LaZnGa2 (space group Cmcm) by r²SCAN -> volume 20.9 Å^3/atom
monoclinic Li3PmTb2S6 (lithium promethium terbium sulfide) (space group C2/m) by r²SCAN -> volume 21.0 Å^3/atom
tetragonal K2PtI6 (potassium hexaiodoplatinate) (space group P4/mnc) by r2SCAN+rVV10 -> volume 37.0 Å^3/atom [measured: volume = 37.90 Å³/atom (diffraction)]
orthorhombic Mo5Cr intermetallic (space group Cmmm) by r²SCAN -> volume 15.1 Å^3/atom
monoclinic C14H8Cl4K2O5 (space group C2/c) by r2SCAN+rVV10 -> volume 12.6 Å^3/atom
triclinic CuFe2Ti3(PO4)6 (space group P1) by r2SCAN+U -> volume 12.2 Å^3/atom
monoclinic V6CrMn2 intermetallic (space group C2/m) by r²SCAN -> volume 12.8 Å^3/atom
rhombohedral Ba4GdMn3O12 (barium gadolinium manganese oxide) (space group R-3m) by r2SCAN+U -> volume 14.0 Å^3/atom